Simulation summary

## Sr₄Mg₃BeCo₄P₈O₃₂ (space group P1, #1)
r2SCAN+U results
volume: 12 Å3/atom

## PdMgTe(210) (space group F4̄3m, #216)
r2SCAN results
specific surface energy: 0.7 J m-2

## antiperovskite RhFe₃N
r2SCAN results
maximum atomic magnetic moment μ_max: 2.74 μ_B
μ_0M_s: 1.99 T
magnitude of the spin polarization at the Fermi level: 78 %
FM stabilisation energy against the most favourable competing order: 112 meV per magnetic atom
observed: saturation moment per atom = 1.66 μB (powder, saturation magnetisation)

## ZnCu₂Zr (space group Fm3̄m, #225)
r2SCAN+rVV10 results
crystallographic density Dx: 8.15 g/cm3
ΔE vs. competing phases: -2 meV per atom
atomization energy per atom: 4.23 eV atom⁻¹
DOS at the Fermi level: 0.30 per eV per atom

## B2 ZnSc(211) (space group Pm3̄m, #221)
r2SCAN results
specific surface energy: 1.6 J m-2

## Ca3Ga2O6 (space group P21/c)
r2SCAN results
ΔEf: -2.7 eV atom⁻¹

## C6I6 (space group P21/c)
r2SCAN+rVV10 results
theoretical band gap: 1.3 eV

## Ba6Ag5 (space group Immm)
r2SCAN results
volume: 37 Å3/atom

## V₃NaO₇ (space group P1, #1)
r2SCANh results
net magnetization: 0.0 μB/atom

## BiCo₅Y₁₂ (space group Immm, #71)
r2SCAN results
rigidity modulus: 31 GPa
modulus of elasticity: 79 GPa

## RhCu₈Ag₁₆P₇Se₃₂ (space group P1, #1)
r2SCAN results
K0: 40 GPa

## ScZr3N (space group Pm-3m)
PBEsol results
crystallographic density Dx: 6.00 g/cm3
ΔE vs. competing phases: 63 meV per atom
DOS at the Fermi level: 0.94 per eV per atom

## trirutile iron tellurate
r2SCAN results
elongation of the Wulff shape: 1.37
equilibrium morphology flatness: 1
Wulff-averaged surface energy: 1.15 J m-2
5 nm particle formation energy: -1.326 eV atom⁻¹
equilibrium morphology sphericity: 0.93
contribution of {001} to the surface area of the equilibrium crystal shape (ECS): 3.3 %

## Ir3Ge7-type molybdenum antimonide, non-spin-polarized
r2SCAN+rVV10 results
volume: 22 Å3/atom

## BeCd₁₁Mg₄Te₁₆(312) (space group I4̄2m, #121)
r2SCAN results
specific surface energy: 0.4 J m-2

## DyPt2In (space group P63/mmc), (11-20) surface
r2SCAN results
electron work function: 4.0 eV

## hexagonal niobium diboride(101̄1)
RPBE results
H adsorption energy (RPBE): -0.19 eV
*OH adsorption energy ΔE from RPBE: -0.28 eV
relative adsorption energy Ead(H) − Ead(OH) at the RPBE level: 0.09 eV

## K2(NO2)(NO3) (space group P1)
HSE06 results
theoretical lowest direct bandgap: 4.33 eV

## GaCdAgTe₃ (space group Cm, #8), neutral Ag vacancy, silver-rich environment
r2SCAN results
ΔEf: 0.3 eV

## PbGe3S4 (space group Pm)
the study of doping limits (r2SCAN+rVV10, against HSE06's band edges) results
EC − EF at the n-type doping limit: 0.604 eV

## SmGa2 (space group P6/mmm)
r2SCAN+rVV10 results
volume: 21 Å3/atom
observed: volume = 21.66 Å³/atom (diffraction)

## Ga4TiO8 (space group Cmce), no spin
r2SCAN results
crystallographic density Dx: 5.46 g/cm3
atomization energy per atom: 5.30 eV atom⁻¹

## Ag2BeSiSe4 (space group I-4)
an optimally tuned hybrid (PBE-based, with a spin-orbit correction) results
theoretical energy difference ΔEg between the smallest direct and fundamental band gaps using the optimally tuned (OT) hybrid: 0.01 eV

## W₂₃NiN₄₈ (space group C2, #5)
r2SCAN results
ΔEf: -0.2 eV atom⁻¹